Calculated properties

| Formula | Symmetry | Case | Theory | Remark | Highest phonon wavenumber at q = 0 (without LO–TO splitting) [1/cm] | lab value |
|---|---|---|---|---|---|---|
| tetragonal Cr8Al3B | P422, #89 | - | HSE | without LO-TO splitting | 663 | - |
| rhombohedral ordered Cd0.5Zn0.5S0.75Te0.25 | R3m, #160 | -3% biaxial strain parallel to (0001), zero out-of-plane strain | MACE-MPA-0 (machine-learned potential) | without LO-TO splitting | 323 | - |
| trigonal MoTi2SiC4 | P3m1, #156 | - | GGA-PBEsol | without LO-TO splitting | 778 | - |
| tetragonal SbTe | I4/mmm, #139 | - | DFT-LDA | without LO-TO splitting | 135 | - |
| monoclinic CoPtCu10 | C2/m, #12 | at 3 gigapascals | EAM (force field) | without LO-TO splitting | 302 | - |
| 3R-indium monoselenide | - | biaxially strained by +1.2% in the (0001) plane | rev-vdW-DF2 | without LO-TO splitting | 212 | unstrained InSe (gamma (layered), R3m): highest zone-centre phonon = 227 cm⁻¹ (Raman) |
| orthorhombic Ir5Pt | Cmmm, #65 | +2% biaxial strain parallel to (001), zero out-of-plane strain | PET-MAD-S 1.6 (machine-learned potential) | without LO-TO splitting | 176 | - |
| cubic RhPdAs | F-43m, #216 | - | vdW-DF3-opt1 | without LO-TO splitting | 220 | - |